Computed values

When MgPbO2 [P4mm, tetragonal] is calculated with rev-vdW-DF2, the calculated band-gap energy is 1.90 eV. We ran GGA-PBE on PtS [P42/mmc] (-0.75% biaxial strain in the (001) plane) and found that its calculated band-gap energy is 0.34 eV. When unstrained PtS (P42/mmc) is measured, the band gap is 1.4 eV (powder, diffuse reflectance). We ran HSE on PbCd2S3 [Imm2, orthorhombic] and found that its calculated band-gap energy is 2.47 eV. We ran GGA-PBE on Si5Ge7 [Cm, monoclinic] and found that its calculated band-gap energy is 0.24 eV. We ran r2SCANh on alpha-V2O5 [Pmmn] and found that its calculated band-gap energy is 2.91 eV. When V2O5 (Pmmn) is measured, the band gap is 2.2 eV (indirect). When WMoO6 [P4mm] (-2% biaxial strain in the (001) plane) is calculated with GGA-PBEsol (remark: doubtful: the gap is so narrow that the bands may be crossed or inverted), the calculated band-gap energy is 0.07 eV. When NbP [I41md] (+0.75% biaxial strain in the (110) plane) is calculated with GGA-PBEsol, the calculated band-gap energy is 0.00 eV. When unstrained NbP (non-centrosymmetric tetragonal, I41md) is measured, the band gap is 0 eV (metallic, no gap). We ran GGA-PBEsol on zincblende CuCl and found that its calculated band-gap energy is 0.55 eV. In experiments on CuCl (F-43m), the band gap is 3.3 eV (at the zone centre). We ran GGA-PBE on Ge3SiO8 [P2] (+3% shear strain between [001] and [010]) and found that its calculated band-gap energy is 2.11 eV. When SnZnO2 [R-3m] is calculated with GW (G0W0 from PBE), the calculated band-gap energy is 0.34 eV. We ran GW (G0W0 from PBE) on stishovite (SiO2) (uniaxially strained by +1.5% along [100]) and found that its calculated band-gap energy is 7.83 eV. Experimentally, unstrained SiO2 (P42/mnm) has an optical gap of 8.75 eV (single crystal, 290 K, optical absorption threshold). We ran BLYP on MnFeRuNi5 [Pmm2, orthorhombic] and found that its calculated band-gap energy is 0.00 eV.